DFT results

At the OFR2 level, MoCuAl2 (P4/mmm) shows a power reflection coefficient at 589 nm of 46.14 %, a refractive index n (λ = 589 nm) of 3.231, a 589 nm extinction coefficient of 2.468, a refractive index n (λ = 193 nm) of 2.002 and a 193 nm extinction coefficient of 2.464.

At the HSE03 level, monoclinic TlFeSe2 (No. 12) ([010] axis strained uniaxially by -1%) (remark: not the ground state; doubtful) shows a computed band gap of 0.00 eV. Experiment gives unstrained TlFeSe2 (C2/m) a band gap of 0.68 eV (electrical conductivity vs temperature).

According to PET-MAD-S 1.6+D3(BJ) (machine-learned potential), zircon-type lutetium orthovanadate has a B_0 of 141 GPa. Experimentally, it has a bulk modulus of 147 GPa (powder, high-pressure X-ray diffraction in methanol-ethanol).

According to rVV10, CSe2 (P42/mnm) (at 4.5 GPa) has an atomic volume of 22.6 Å3/atom.

At the PBEsol+DMFT level, rhombohedral CsCrSe2 (No. 166) shows a computed band gap of 1.46 eV.

At the MACE-MPA-0 (machine-learned potential) level, monoclinic Y6As2Sb3Bi (No. 12) shows an E_form of -1.23 eV/atom.

At the MGGAC level, hexagonal MnWN2 (No. 194) (remark: doubtful) shows a near-E_F spin polarization of 5.25 %.

At the PET-OMat-S (machine-learned potential) level, orthorhombic Ag2PtI3Br (No. 38) shows a minimum optical phonon frequency ω_min at the Γ point (imaginary modes negative) of -53.71 cm^-1.

At the DFT-r2SCAN level, hcp indium (No. 194) (remark: without LO-TO splitting) shows an ω_max(Γ) of 119 cm^-1.

According to HSEsol, monoclinic TaNb2MoC4 (No. 8) (applied [100]–[010] shear of +1.8%) has a density of states within about 0.2 eV of the Fermi energy of 0.191 states/eV per atom, an E_strained − E_unstrained of 3.195 meV per atom and a τ of 5.253 GPa.

According to DFT-PBEsol, AgBC4As4 (P-43m) has a refractive index n (λ = 193 nm) of 1.485, a 193 nm extinction coefficient of 0.951, a zero-frequency electronic refractive index (directional average) of 2.036 and a double refraction (n_e − n_o) of 0.000.

According to SCAN, monoclinic In3Al2PSb4 (No. 5) (biaxial ε_∥ = -1.5%, (001) plane) has a hole conductivity effective mass (directional harmonic mean) of 0.122 m0.

According to DFT-PBEsol, orthorhombic NiCu2Al4 (No. 65) has a density of states within about 0.2 eV of the Fermi energy of 0.194 states/eV per atom, a VRH shear modulus G of 78.98 GPa, a Hill-averaged Young's modulus of 197.2 GPa, an isotropic Poisson ratio (VRH) of 0.249, a longitudinal wave velocity of the polycrystalline aggregate of 6.791 km/s and a transverse wave speed c_T in a polycrystalline solid of 3.928 km/s.

At the PET-OMAD-S (machine-learned potential) level, A15 Cr3Ge (ε_biax = -4.5% in the (111) plane, all other strains zero) shows an E_strained − E_unstrained of 91.99 meV per atom and a mean in-plane stress σ_∥ (positive = tensile) of -31.89 GPa.

At the DFT-PBEsol level, tetragonal Mn2Fe3Pt5 (No. 123) (remark: not the ground state) shows a minimum optical phonon frequency ω_min at the Γ point (imaginary modes negative) of 43.73 cm^-1.

According to DFT-PBEsol, tetragonal Nb5Cr3 (No. 123) has a density of states within about 0.2 eV of the Fermi energy of 0.983 states/eV per atom.